{"formula": "indium aluminum oxide (In3AlO6)", "sg": "R3", "xc": "PBE", "electron effective mass m* [m_0]": 0.21}
{"formula": "SbIn2As3", "sg": "P-6m2", "case": "In_Sb^{×}, 24-atom simulation cell, with respect to the elemental phases", "xc": "MACE-MPA-0 (machine-learned potential)", "ΔEf [eV]": -0.32}
{"formula": "FeCoNi intermetallic", "sg": "I4mm", "measured": "Fe0.3333Co0.3333Ni0.3333 (alloy, Fm-3m): saturation moment per atom 1.7 μB (5 K, SQUID magnetometry)", "xc": "PBE", "magnetic moment per atom [μ_B/atom]": 1.64}
{"formula": "hafnium zirconium niobium nitride (HfZr3Nb4N8)", "sg": "P-6m2", "xc": "LDA", "remark": "doubtful: it includes the strain energy of another functional's geometry", "enthalpy of formation [eV atom⁻¹]": -1.78}
{"formula": "Li2SeS", "sg": "P63mc", "xc": "PBEsol", "electron effective mass m* [m_0]": 0.34}
{"formula": "chalcopyrite magnesium silicon nitride", "sg": "I-42d", "case": "V_Si^{×}, 32-site supercell", "xc": "LDA", "cell spin magnetic moment [μ_B]": 4, "highest spin magnetic moment among all atomic sites [μ_B]": 0.872}
{"formula": "L10 CuNi", "xc": "PET-OMat-S (machine-learned potential)", "ΘD (elastic) [K]": 407.6}
{"formula": "WNb3 intermetallic", "sg": "Pmmm", "case": "Ta_Nb (site 2 of 3), -0.8% equibiaxial strain in (100) ∥ cubic {110}, replacing 1 in every 24", "xc": "PBEsol", "electronic density of states near the Fermi level (within about 0.4 eV) [states/eV per atom]": 0.982}
{"formula": "TiNbGe4", "sg": "F222", "case": "(110) surface, 8.6 Å film", "xc": "PBE", "electronic density of states near the Fermi level (within about 0.2 eV) [states/eV per atom]": 0.665}
{"formula": "B2 TiZn", "sg": "Pm-3m", "case": "(110) surface, 10.9 Å film", "xc": "PBEsol", "average nearest-neighbour interatomic distance [Å]": 2.683, "slab thickness d between the centres of the outermost atoms [Å]": 8.800, "shortest interatomic contact [Å]": 2.683}
{"formula": "BeZrB", "case": "(11-20) film, about 8 Å thick (on the ordered crystal's own axes), with Ti for the outermost Be", "xc": "PBEsol", "average nearest-neighbour interatomic distance [Å]": 2.111, "geometric thickness (center to center of the outermost atoms) [Å]": 7.821, "distance from a substituted site to the nearest host atom in the film [Å]": 2.072}
{"formula": "Pt2Al3", "sg": "P-3m1", "xc": "r2SCAN", "electronic density of states near the Fermi level (within about 0.4 eV) [states/eV per atom]": 0.175}
{"formula": "In8AlGaP2As8", "sg": "Pm", "xc": "PET-OMat-S (machine-learned potential)", "aggregate compressional wave velocity VP [km/s]": 4.250, "transverse wave speed cT in a polycrystalline solid [km/s]": 2.386, "ΘD (elastic) [K]": 261.0}
{"formula": "calcium manganese silicide (CaMnSi)", "sg": "P4/nmm", "case": "(100) surface, t_film = 9.8 Å", "xc": "PBE+D2", "remark": "doubtful: it includes the strain energy of another functional's geometry", "specific surface energy [J/m²]": 1.50}
{"formula": "face-centered cubic gold", "measured": "Poisson's ratio 0.42 (hard drawn), longitudinal speed of sound 3.251 km/s, transverse speed of sound 1200 m/s (293 K, hard drawn), Debye temperature 175 K (from electrical resistivity)", "xc": "r2SCAN", "Poisson's ratio νH in the Hill approximation": 0.443, "aggregate compressional wave velocity VP [km/s]": 3.094, "transverse wave speed cT in a polycrystalline solid [km/s]": 0.991, "ΘD (elastic) [K]": 129.1}
{"formula": "CuAu-type LiBi", "xc": "PBEsol", "electronic density of states near the Fermi level (within about 0.4 eV) [states/eV per atom]": 0.326}